Computed values

Task: estimate the rVV10 result for HfSSe [P3m1].
Answer: computed energy gap 0.58 eV

Task: estimate the DFT (PBEsol) result for MnP-type nickel germanide (010) (7.0 Å slab).
Answer: computed energy gap 0.00 eV

Task: estimate the HSE06@PBE result for In8AlGa3P12 [P1].
Answer: computed energy gap 1.68 eV

Task: estimate the DFT (PBE) result for Sc4AlInN6 (010) [C2/m] (14.1 Å slab).
Answer: computed energy gap 0.55 eV

Task: estimate the DFT (PBEsol) result for Ni2Cu3 (001) [C2/m] (10.6 Å slab).
Answer: computed energy gap 0.00 eV

Task: estimate the HSE06@PBE result for a sheet of In2SeS [R3m] (3 layers).
Answer: computed energy gap 1.53 eV

Q: What does DFT (PBEsol) give for Ba2Mg [I4/mcm]?
A: The computed energy gap is 0.00 eV.

Task: estimate the DFT (PBEsol) result for Ru3Ga (100) [I4/mmm] (5.6 Å slab).
Answer: computed energy gap 0.00 eV

Task: estimate the DFT (PBE) result for Li2PtSb (110) [F-43m] (13.5 Å slab).
Answer: computed energy gap 0.00 eV

Q: What does HSE06@PBE give for wurtzite germanium carbide?
A: The computed energy gap is 3.21 eV.

Task: estimate the DFT (PBE) result for CoAl2 [P2/m].
Answer: computed energy gap 0.00 eV

Task: estimate the DFT (PBEsol) result for the (010) surface of Ti2TaMo3 [Cmmm] (4.6 Å film).
Answer: computed energy gap 0.00 eV

Task: estimate the revPBE result for Cd2P3I [C2/c] (remark: doubtful: the k-points may have missed a band edge, or a crossing of bands).
Answer: computed energy gap 1.12 eV
As measured, Cd2P3I (C2/c) has a band gap of 1.74 eV (powder).

Task: estimate the PW91 result for a (010) film of MgZnO2 (about 11 Å thick ({10-10} on the underlying hexagonal axes), with Sn for the outermost Mg).
Answer: computed energy gap 2.12 eV

Q: What does HSEsol give for AlCu2InO4 [P-3m1]?
A: The computed energy gap is 1.92 eV.

Task: estimate the HSE06 hybrid DFT result for ScZnAlO4 (11-20) [R3m] (8.0 Å slab).
Answer: computed energy gap 4.77 eV